{"formula": "ordered Hf0.75Zr0.25", "sg": "Pmm2", "case": "-2.4% biaxial strain in the (010) plane", "xc": "DFT (PBEsol)", "atomic volume [Å³/atom]": 21.2}
{"formula": "ScTeCl", "case": "sheet, +2% uniaxial strain along a shortest lattice vector, other dimensions held", "xc": "DFT (PBEsol)", "mh* (harmonic average over directions) [m₀]": 1.518, "elastic strain energy [meV atom⁻¹]": 0.504, "uniaxial stress (tension positive) [N/m]": 0.251}
{"formula": "Sr2In2AlPb", "sg": "P3m1", "case": "+3.6% uniaxial strain along [1-100]", "xc": "DFT (PBEsol)", "electronic DOS in a window of about ±0.2 eV centered on the Fermi energy [states/eV per atom]": 0.538}
{"formula": "Li2BiAsF12", "sg": "P-1", "case": "+1.6% biaxial strain in the (001) plane", "xc": "DFT (r2SCAN)", "remark": "doubtful", "mh* (harmonic average over directions) [m₀]": 9.011}
{"formula": "AlGaInSb3", "sg": "Imm2", "xc": "MACE-MPA-0+D3(BJ) (machine-learned potential)", "energy relative to the Cm phase (form 1) [meV atom⁻¹]": 0.160}
{"formula": "Sn3Fe2Eu3", "sg": "Cmcm", "xc": "PBE+U", "ΔHf [eV/atom]": -0.26}
{"formula": "HfLi8O6", "sg": "R-3", "case": "at 12 GPa", "xc": "HSE06@PBE", "calculated band gap [eV]": 7.53}
{"formula": "Bi2Sn3", "sg": "P-3m1", "xc": "DFT (PBE)", "remark": "without LO-TO splitting", "top zone-centre optical mode [cm^-1]": 102}
{"formula": "ordered ZnGa1.75Al0.25", "sg": "Amm2", "xc": "WC", "electronic DOS in a window of about ±0.4 eV centered on the Fermi energy [states/eV per atom]": 0.320}
{"formula": "GaBiYN3", "sg": "P3m1", "xc": "GW (G0W0 from PBE)", "calculated band gap [eV]": 0.71}
{"formula": "tetragonal rutile vanadium(IV) oxide", "xc": "hybrid DFT (HSE06)", "net magnetization [μ_B/atom]": 0.33}
{"formula": "rock-salt niobium(III) nitride", "xc": "DFT (r2SCAN)", "remark": "doubtful: the cell's symmetry or starting geometry may have kept it from a lower structure", "B0 [GPa]": 325, "measured": "bulk modulus 292 GPa (single crystal, from measured single-crystal elastic constants)"}
{"formula": "NbTi6N7", "sg": "R-3m", "case": "at 3 GPa", "xc": "DFT (PBE)", "length of lattice vector a [Å]": 3.005, "c-axis length [Å]": 51.86, "calculated density [g/cm³]": 5.875, "mean distance to the closest neighbouring atom [Å]": 2.121, "shortest N–neighbor distance in the first coordination shell [Å]": 2.104, "distance from nitrogen to the furthest atom in its first coordination sphere [Å]": 2.201}
{"formula": "L10 FePd", "sg": "P4/mmm", "xc": "DFT (PBEsol)", "ΔHf [eV/atom]": -0.03}
{"formula": "La2ScAlO6", "sg": "R-3", "xc": "DFT (PBEsol)", "remark": "doubtful", "electron effective mass m* [m₀]": 2.35}
{"formula": "CsSrAl7Ge", "sg": "P4mm", "xc": "PET-OMat-S (machine-learned potential)", "B0 [GPa]": 43}
{"formula": "ordered In1.5Ga1.5N2As", "sg": "Cm", "case": "+3% biaxial strain in the (001) plane, other dimensions held", "xc": "DFT (PBEsol)", "mean distance to the closest neighbouring atom [Å]": 2.099, "shortest Ga–neighbor distance in the first coordination shell [Å]": 1.957, "distance from gallium to the furthest atom in its first coordination sphere [Å]": 2.783}
{"formula": "SnAl2BaO6", "sg": "R32", "case": "at 6 GPa", "xc": "DFT (PBE)", "mh* (harmonic average over directions) [m₀]": 0.995}
{"formula": "GeBi2Te4", "case": "sheet, +2% uniaxial strain along a shortest lattice vector", "xc": "DFT (PBEsol)", "electron effective mass m* [m₀]": 0.11}
{"formula": "Cu3W4", "sg": "Fmm2", "xc": "DFT (PBE)", "ΔHf [eV/atom]": 0.26}
{"formula": "AlCuAgPt", "sg": "Pmmm", "case": "-1% biaxial strain in the (001) plane", "xc": "DFT (PBEsol)", "electronic DOS in a window of about ±0.2 eV centered on the Fermi energy [states/eV per atom]": 0.364, "avg. Fermi velocity vF [10⁵ m/s]": 7.125, "elastic strain energy [meV atom⁻¹]": 2.434}
{"formula": "lithium manganese dioxide", "sg": "P-1", "xc": "DFT (r2SCAN)", "highest spin magnetic moment among all atomic sites [μB]": 3.587, "measured": "LiMnO2 (Pmmn): ordered moment 3.69 μB (for Mn, at 11 K, by neutron diffraction, on a powder)"}
{"formula": "PtHfS4", "sg": "P2/m", "xc": "PET-OMat-S+D3(BJ) (machine-learned potential)", "B0 [GPa]": 44}
{"formula": "PtZrPb3O7", "sg": "I4mm", "xc": "DFT (PBEsol)", "atomic volume [Å³/atom]": 14.4}
{"formula": "L12 FePd3", "sg": "Pm-3m", "xc": "DFT (PBE)", "lowest zone-centre optic mode frequency (negative when imaginary) [cm^-1]": 125.3}
{"formula": "SrFe4O7", "sg": "C2/c", "xc": "PBE+U", "ΔHf [eV/atom]": -1.97}
{"formula": "In4Cu", "sg": "I4/mmm", "case": "+2% uniaxial strain along [001]", "xc": "DFT (PBE)", "length of lattice vector a [Å]": 3.280, "c-axis length [Å]": 22.05, "calculated density [g/cm³]": 7.318, "mean distance to the closest neighbouring atom [Å]": 3.036, "shortest In–neighbor distance in the first coordination shell [Å]": 2.874, "distance from indium to the furthest atom in its first coordination sphere [Å]": 3.463}
{"formula": "ScAl3O6", "sg": "Cm", "case": "+3.6% biaxial strain in the (100) plane, other dimensions held", "xc": "DFT (r2SCAN)", "remark": "doubtful", "mh* (harmonic average over directions) [m₀]": 3.164}
{"formula": "ZnPbO2", "sg": "P4mm", "case": "on the lattice of SnZnO2", "xc": "DFT (LDA)", "calculated lowest direct bandgap [eV]": 1.892}
{"formula": "half-Heusler TiPtGe", "sg": "F-43m", "xc": "GW (G0W0 from PBE)", "calculated lowest direct bandgap [eV]": 2.126}
{"formula": "WHfO5", "sg": "Pm", "xc": "DFT (PBEsol)", "length of lattice vector a [Å]": 3.875, "lattice parameter b [Å]": 3.795, "c-axis length [Å]": 6.558, "calculated density [g/cm³]": 7.711, "mean distance to the closest neighbouring atom [Å]": 1.895, "β (conventional cell) [deg]": 98.99}
{"formula": "PtCo3Ge2Si2", "sg": "Pm", "xc": "DFT (PBEsol)", "atomic volume [Å³/atom]": 12.9}